DFT results

| compound | space group | system | functional | remark | result | experiment |
|---|---|---|---|---|---|---|
| NdPd2Pt | #123 | - | r2SCAN | - | ρ 12.65 g/cm³; decomposition energy (negative if stable) 15 meV per atom; density of states at the Fermi level 0.41 per eV per atom | - |
| SrCuF4 | #140 | - | PBE | - | ρ 4.24 g/cm³; decomposition energy (negative if stable) -11 meV per atom; cohesive energy Ec 4.37 eV per atom | - |
| Eu4Cl7F | Pmn21 | - | r2SCAN+U, with Eu²⁺ and U = 5 eV | - | position of the lowest unoccupied 4f level (r2SCAN+U) 12.2 eV; highest filled 4f level in r2SCAN+U 1.8 eV | - |
| bismuth chloride (BiCl3) | #2 | - | HSE06 | - | computed smallest direct gap 4.23 eV | - |
| Rb2ZnCo2Se4 | #134 | - | r2SCAN | - | ρ 4.77 g/cm³; decomposition energy (negative if stable) 33 meV per atom; cohesive energy Ec 3.32 eV per atom | - |
| PbAl2O4 | Ama2 | - | r2SCAN+rVV10 | - | magnetic moment 0.00 μ_B/atom | - |
| MgCrNb2O6 | R3 | - | r2SCAN | - | atomic volume 10.8 Å3/atom | - |
| SrMnI4 | #88 | - | r2SCAN+U+rVV10 | - | maximum local moment m_max 4.54 μB; saturation magnetisation μ_0M_s 0.00 T; energy advantage of parallel spin alignment over the best alternative arrangement -2 meV per magnetic atom | - |
| SrMnHf2O6 | #63 | - | r2SCAN+U | - | formation energy -3.39 eV per atom | - |
| cobalt trifluoride (CoF3) | #15 | - | r2SCAN | - | ρ 4.01 g/cm³; decomposition energy (negative if stable) -120 meV per atom; cohesive energy Ec 4.00 eV per atom | CoF3 (R-3c): cohesive energy 3.77 eV per atom (heats of formation); CoF3 (phase not stated): density 3.88 g/cm³ (hexagonal crystals) |
| KAlICl3 | #33 | - | r2SCAN | - | formation energy -1.80 eV per atom | - |
| AuTeCl | #14 | - | HSE06 | - | computed energy band gap 1.44 eV | - |
| Li4GeSe4 | #23 | - | HSEsol | - | magnetic moment 0.00 μ_B/atom | - |
| ZrNb2B6 | #191 | - | PBE | - | formation energy -0.82 eV per atom | - |
| CaRu3B2 | #191 | - | PBEsol | - | atomic volume 12.9 Å3/atom | - |
| KCo2TcS4 | Cm | - | r2SCAN+rVV10 | the magnetic order is undecided | magnetic moment 0.25 μ_B/atom | - |
| Fe2OF3 | #4 | - | r2SCAN+U fit to orders, Monte Carlo | - | antiferromagnetic ordering temperature T_N by total-energy mapping 229 K | - |
| Ba2YAlSe5 | #2 | - | r2SCAN+rVV10 | - | ρ 4.97 g/cm³; cohesive energy Ec 4.94 eV per atom | - |
| CsK2Co2O5 | R32 | - | a learned potential, on a structure that the potential relaxed and DFT didn't | - | MLIP-relaxed volume (no DFT relaxation) 17.23 Å3/atom; E_f (MLIP energy and geometry, not DFT-relaxed) -1.411 eV per atom; energy relative to competing phases from a machine-learning potential, on a geometry optimized with the potential but not with DFT 59 meV per atom | - |
| Ag2P2O7 | #12 | - | r2SCAN | - | maximum local moment m_max 0.43 μB; saturation magnetisation μ_0M_s 0.00 T; energy advantage of parallel spin alignment over the best alternative arrangement -53.8 meV per magnetic atom | - |
| orthorhombic dimanganese boride | - | - | r2SCAN | - | formation energy -0.28 eV per atom | Mn2B (tetragonal, I4/mcm): formation enthalpy -91.6 kJ/mol (298 K) |
| Fe12GeN4 | #204 | - | a learned potential, which relaxed it where DFT didn't | - | MLIP-relaxed volume 10.67 Å3/atom; formation energy E_f from a purely MLIP-based relaxation 0.051 eV per atom; ML-predicted energy above hull at the ML-relaxed geometry 101 meV per atom | - |
| CoMn2HF5 | #10 | - | r2SCAN+U | the magnetic order is undecided | maximum local moment m_max 4.24 μB; saturation magnetisation μ_0M_s 0.74 T; energy advantage of parallel spin alignment over the best alternative arrangement -29 meV per magnetic atom | - |
| alpha-bismuth triborate | #5 | - | HSEsol | - | atomic volume 11.3 Å3/atom | volume 11.13 Å³/atom (diffraction) |
| TlUO3 | Pm-3m | - | r2SCAN | - | atomic volume 16.2 Å3/atom | - |
| RbNaMn2N4 | R3 | - | r2SCAN | - | ρ 3.86 g/cm³; decomposition energy (negative if stable) 130 meV per atom; cohesive energy Ec 3.69 eV per atom; density of states at the Fermi level 0.32 per eV per atom | - |
| K2CaMgP2 | #72 | - | r2SCAN | - | atomic volume 28.1 Å3/atom | - |
| Nb4Ir3B2 | #65 | NM calculation | PBE | - | formation energy -0.60 eV per atom | - |
| YTiSi | #129 | - | r2SCAN+rVV10 | - | formation energy -0.75 eV per atom | - |
| K2BaSn4 | #109 | - | PBE | - | atomic volume 42.7 Å3/atom | - |
| LaAlSiH | #109 | - | r2SCAN | - | formation energy -0.57 eV per atom | - |
| RbOsCl6 | R-3 | - | HSE06 | - | magnetic moment 0.00 μ_B/atom | - |